Computed values

Compound	Symmetry	Case	Functional	Remark	Result	measured
PdNiSi	P-62m	Pt substituting for Pd, 16.7% Pt	PBEsol	-	near-Fermi-level density of states (DOS, window half-width ≈ 0.4 eV) 0.231 states/eV per atom	-
ordered Si0.5Ge0.5	#12	-	PBEsol	-	shortest distance between non-H atoms 2.359 Å	-
anti-Ruddlesden-Popper Ca4P2O	-	-	PBE	-	lattice parameter a 4.504 Å; unit cell dimension c 15.09 Å	a = 4.497 Å
WGeSi	-	film, in (100) orientation,, about 8 Å thick, with C for the outermost Ge	PBEsol	-	average nearest-neighbor distance ⟨dNN⟩ 2.380 Å; distance between the outermost atomic planes 6.572 Å; separation between a replacement atom and the closest atom in the rest of the thin film 2.047 Å	-
TaMoSSe3	#156	-	rev-vdW-DF2	-	near-Fermi-level density of states (DOS, window half-width ≈ 0.4 eV) 0.360 states/eV per atom	-
CuPt-ordered GaAs0.5Sb0.5 (11-20)	-	8.5 Å film	PBE+D3	-	ionisation energy 4.72 eV	-
calcium disilicide	-	film, in (11-20) orientation,, about 8 Å thick, with Sr for the outermost Ca	PBEsol	-	near-Fermi-level density of states (DOS, window half-width ≈ 0.2 eV) 0.349 states/eV per atom	-
InGa2N3	P3m1	neutral N vacancy (site 3 of 6), 36-atom cell	PBEsol	-	theoretical width of the largest electronic gap close to EF 0.704 eV; theoretical energy of the lowest unoccupied state relative to the highest occupied state 0.000 eV	-
Al2NP (11-20)	#160	5.2 Å film	PBEsol	-	theoretical band gap 0.78 eV	-
Cd2Ag2AsPO8	#38	-	MACE-MPA-0 (machine-learned potential)	-	volume per atom 13.7 Å^3/atom	-
TiPt2S2Se4	#8	nanosheet, 1 layer	PBE+D3(BJ)	-	reciprocal of the direction-averaged inverse hole effective mass 0.329 m_e	-
CeAsS (100)	#129	5.9 Å film	PBE	-	net magnetic moment μ 0.11 Bohr magnetons per atom	-
L21 LaCu2In (110)	-	4.8 Å film	SevenNet-l3i5 (machine-learned potential)	-	surface energy σ 0.64 J m-2	-
TiPtNiAl3	Amm2	(010) surface, 3.9 Å film	r2SCAN	doubtful: it includes the strain energy of another functional's geometry	surface energy σ 1.78 J m-2	-
TaGeSi (0001)	#153	13.3 Å film	PBEsol	-	near-Fermi-level density of states (DOS, window half-width ≈ 0.2 eV) 0.625 states/eV per atom	-
Na5ReO6	C2/m	neutral Na vacancy (site 2 of 3), 36-atom cell	PBEsol	-	net spin magnetisation per cell 1 μB; maximum local spin moment 0.262 μB	-
ThCu2Si2	#139	-	PBEsol	-	near-Fermi-level density of states (DOS, window half-width ≈ 0.4 eV) 0.306 states/eV per atom	-
MgAl (10-10)	#166	6.2 Å film	MS2	-	work function 3.94 eV	-
Ru6Ga5Al	#47	neutral point defect Al_Ga (site 1 of 3), 24-atom cell, from the pure elements	PET-OMAD-S (machine-learned potential)	-	E_f -0.66 eV	-
dicobalt boride	#140	-	PBEsol	doubtful	net magnetic moment μ 0.67 Bohr magnetons per atom	saturation moment per atom 0.507 μB (printed per 3d atom)
MnFe3Co2Ni10	#99	middle pair	SevenNet-0 (machine-learned potential)	doubtful: the cells may differ in a second way, such as a distortion that only some of them made, so their differences needn't come from the stated change	pair interaction energy (negative = attractive) -0.199 eV	-
WTiSe4	#187	neutral point defect V_Se (next to 3 W), 24-atom cell, from the pure elements	rev-vdW-DF2	-	E_f 3.46 eV	-
TiMoN2O2	#12	-	PBEsol	-	theoretical lowest direct band-gap energy E_dir 1.584 eV	-
Mo3ReS7Te	#156	neutral point defect V_S (site 6 of 7), 36-atom cell	rev-vdW-DF2	-	near-Fermi-level density of states (DOS, window half-width ≈ 0.4 eV) 0.251 states/eV per atom	-